Computed values

Task: estimate the PET-OMat-S (machine-learned potential) result for CaZnPtGe$_{2}$ (space group I$\bar{4}$m2) (remark: without LO-TO splitting).
Answer: highest phonon wavenumber at q = 0 (without LO–TO splitting) 231 cm⁻¹

Q: What does PET-OMat-S (machine-learned potential) give for WNiAl (space group Cmmm) (remark: doubtful: it relaxed to a cell whose proportions differ from the given one's by over 8%; without LO-TO splitting)?
A: The highest phonon wavenumber at q = 0 (without LO–TO splitting) is 334 cm⁻¹.

Q: What does PBEsol give for CrAu$_{8}$Ag$_{2}$ (space group P$\bar{1}$) (remark: not the ground state; without LO-TO splitting)?
A: The highest phonon wavenumber at q = 0 (without LO–TO splitting) is 187 cm⁻¹.

Task: estimate the PET-OMat-S (machine-learned potential) result for YZn$_{2}$Sn$_{2}$ (space group Cmcm) (remark: without LO-TO splitting).
Answer: highest phonon wavenumber at q = 0 (without LO–TO splitting) 177 cm⁻¹

Task: estimate the PBEsol result for Hf3NiGe2 (space group Pnma) (remark: without LO-TO splitting).
Answer: highest phonon wavenumber at q = 0 (without LO–TO splitting) 298 cm⁻¹

Q: What does PET-MAD-S 1.6 (machine-learned potential) give for Rh2Pt3 (space group I4/mmm) (remark: without LO-TO splitting)?
A: The highest phonon wavenumber at q = 0 (without LO–TO splitting) is 212 cm⁻¹.

Task: estimate the PBEsol result for Nb2TiVO8 (space group Cmmm) (remark: without LO-TO splitting).
Answer: highest phonon wavenumber at q = 0 (without LO–TO splitting) 684 cm⁻¹

Task: estimate the PBEsol result for Zn2ZrGe2 (space group Cmcm) (remark: without LO-TO splitting).
Answer: highest phonon wavenumber at q = 0 (without LO–TO splitting) 241 cm⁻¹

Task: estimate the PBEsol result for AgCuNiSn (space group Ama2) (remark: without LO-TO splitting).
Answer: highest phonon wavenumber at q = 0 (without LO–TO splitting) 222 cm⁻¹

Task: estimate the PBEsol result for Mg$_{8}$Au$_{3}$Bi$_{2}$ (space group Cmmm) (remark: without LO-TO splitting).
Answer: highest phonon wavenumber at q = 0 (without LO–TO splitting) 278 cm⁻¹

Task: estimate the PET-OMAD-S+D3(BJ) (machine-learned potential) result for Sb$_{2}$SeTe$_{2}$ (space group P$\bar{1}$) (remark: without LO-TO splitting).
Answer: highest phonon wavenumber at q = 0 (without LO–TO splitting) 177 cm⁻¹
Experimentally, Sb2SeTe2 (rhombohedral tetradymite-type, R-3m) has a highest zone-centre phonon of 168 cm⁻¹ (300 K, polarised micro-Raman).

Task: estimate the PET-OMat-S (machine-learned potential) result for HfPdAu$_{2}$ (space group Pmmn) (remark: without LO-TO splitting).
Answer: highest phonon wavenumber at q = 0 (without LO–TO splitting) 156 cm⁻¹

Q: What does PBEsol give for Co$_{8}$Sn (space group I4/mmm) (remark: without LO-TO splitting)?
A: The highest phonon wavenumber at q = 0 (without LO–TO splitting) is 300 cm⁻¹.

Task: estimate the PBEsol result for MgZn4S4Se (space group Imm2) (remark: without LO-TO splitting).
Answer: highest phonon wavenumber at q = 0 (without LO–TO splitting) 395 cm⁻¹

Task: estimate the MACE-MPA-0 (machine-learned potential) result for Mg$_{2}$Hf$_{2}$Pt$_{3}$ (space group R$\bar{3}$m) (remark: without LO-TO splitting).
Answer: highest phonon wavenumber at q = 0 (without LO–TO splitting) 290 cm⁻¹

Q: What does PET-OMat-S (machine-learned potential) give for Mg$_{2}$Pd$_{4}$AuBi (space group R$\bar{3}$m) (remark: without LO-TO splitting)?
A: The highest phonon wavenumber at q = 0 (without LO–TO splitting) is 228 cm⁻¹.

Q: What does PBEsol give for ScAgGa (space group Immm) (remark: without LO-TO splitting)?
A: The highest phonon wavenumber at q = 0 (without LO–TO splitting) is 253 cm⁻¹.

Q: What does PET-OMat-S (machine-learned potential) give for Ru$_{2}$Ni$_{2}$Cu$_{3}$ (space group R3m) (remark: without LO-TO splitting)?
A: The highest phonon wavenumber at q = 0 (without LO–TO splitting) is 264 cm⁻¹.

Task: estimate the PBEsol result for W2Co3Pt4 (space group C2/m) (remark: without LO-TO splitting).
Answer: highest phonon wavenumber at q = 0 (without LO–TO splitting) 241 cm⁻¹

Task: estimate the PBEsol result for TiRhCoZn (space group F$\bar{4}$3m) (remark: without LO-TO splitting).
Answer: highest phonon wavenumber at q = 0 (without LO–TO splitting) 250 cm⁻¹

Q: What does PBEsol give for Ca$_{2}$Pd (space group P$\bar{6}$2m) (remark: without LO-TO splitting)?
A: The highest phonon wavenumber at q = 0 (without LO–TO splitting) is 239 cm⁻¹.

Task: estimate the PET-OMAD-S (machine-learned potential) result for Sc$_{2}$CuSe (space group Cmcm) (remark: without LO-TO splitting).
Answer: highest phonon wavenumber at q = 0 (without LO–TO splitting) 279 cm⁻¹

Q: What does MACE-MPA-0 (machine-learned potential) give for MgSc$_{2}$Pd$_{3}$ (space group P4/mmm) (remark: without LO-TO splitting)?
A: The highest phonon wavenumber at q = 0 (without LO–TO splitting) is 268 cm⁻¹.

Task: estimate the PBEsol result for Y5TeSe5 (space group C2/m) (remark: without LO-TO splitting).
Answer: highest phonon wavenumber at q = 0 (without LO–TO splitting) 248 cm⁻¹

Q: What does PET-OMat-S (machine-learned potential) give for AgTeI (space group C2/m) (remark: without LO-TO splitting)?
A: The highest phonon wavenumber at q = 0 (without LO–TO splitting) is 158 cm⁻¹.

Task: estimate the EAM (force field) result for Ta$_{3}$Mo$_{5}$ (space group I4mm) (remark: without LO-TO splitting).
Answer: highest phonon wavenumber at q = 0 (without LO–TO splitting) 258 cm⁻¹

Q: What does PBEsol give for Ir$_{2}$PdSi$_{2}$ (space group P4/mbm) (remark: without LO-TO splitting)?
A: The highest phonon wavenumber at q = 0 (without LO–TO splitting) is 496 cm⁻¹.

Task: estimate the MACE-MPA-0 (machine-learned potential) result for LaRhSb$_{2}$ (space group P4/nmm) (remark: without LO-TO splitting).
Answer: highest phonon wavenumber at q = 0 (without LO–TO splitting) 165 cm⁻¹

Task: estimate the PBEsol result for PtAuAg$_{2}$ (space group C2/m) (remark: without LO-TO splitting).
Answer: highest phonon wavenumber at q = 0 (without LO–TO splitting) 186 cm⁻¹

Q: What does PBEsol give for Cd$_{3}$ZnS$_{2}$Te$_{2}$ (space group P3m1) (remark: without LO-TO splitting)?
A: The highest phonon wavenumber at q = 0 (without LO–TO splitting) is 303 cm⁻¹.

Q: What does PBEsol give for CoAg2Cu (space group R3m) (remark: without LO-TO splitting)?
A: The highest phonon wavenumber at q = 0 (without LO–TO splitting) is 252 cm⁻¹.

Q: What does EAM (force field) give for AgCu$_{4}$Al$_{3}$ (space group P3m1) (remark: without LO-TO splitting)?
A: The highest phonon wavenumber at q = 0 (without LO–TO splitting) is 277 cm⁻¹.